DFT results

[MACE-MPA-0 (machine-learned potential)] ScAl2B6 [P6/mmm]: volume = 8.8 Å³ per atom
[MACE-MPA-0 (machine-learned potential)] CuIrAl10 [Pmmm], +2.25% shear strain between [010] and [001]: energy relative to the unstrained cell = 0.633 meV/atom, shear stress = 0.581 GPa
[r2SCAN+rVV10] PbSiC₃ [No. 160], keeping the GeSiC₃ lattice: mean distance to the nearest neighbour = 1.776 Å, mean distance from the Pb site to its first shell of neighbours = 2.160 Å
[PBEsol] intermetallic Y₂Au₂ZnHg₂ [No. 2], ordering with P1̄ symmetry, 75% of pairs unlike: volume = 21.0 Å³ per atom
[MACE-MPA-0 (machine-learned potential)] ErNiO₂ (erbium nickel oxide) [No. 166] (remark: not the ground state): lowest optical phonon at the zone centre (negative if imaginary) = 91.27 cm⁻¹
[PET-OMat-S (machine-learned potential)] intermetallic PtAg [No. 166], biaxially strained by +0.5% in the (0001) plane: energy relative to the unstrained cell = 0.682 meV/atom, mean in-plane stress, positive in tension = 1.312 GPa
[r2SCAN-L] D022 VAl3 [I4/mmm]: calculated band gap = 0.00 eV
[PBEsol] TiO₂ (titanium oxide) [No. 180], starting from the P3221 structure: energy relative to the P63/mmc structure = 8.61 meV/atom
[r2SCAN] intermetallic Hf₃Ni [No. 63]: energy of formation = -0.23 eV per atom
[PET-OMAD-S (machine-learned potential)] Zr₅TaGe₄ (zirconium tantalum germanide) [No. 83]: energy of formation = -0.85 eV per atom
[PBEsol] TiNiSi-type MnCoSi, -1% axial strain in the [010] direction: density of states within about 0.4 eV of the Fermi level = 0.738 states/eV per atom, spin polarisation near the Fermi level = -18.12 %, largest spin moment on one atom = 2.716 μB, energy relative to the unstrained cell = 0.778 meV/atom, uniaxial stress, positive in tension = -1.862 GPa [experimental value: unstrained MnCoSi (Pnma): ordered moment = 2.6 μB (for Mn, 4.2 K, neutron diffraction)]
[r2SCAN] intermetallic Fe₃Zn [No. 166], ferromagnetic order: density of states within about 0.4 eV of the Fermi level = 0.738 states/eV per atom, spin polarisation near the Fermi level = -61.98 %, largest spin moment on one atom = 2.882 μB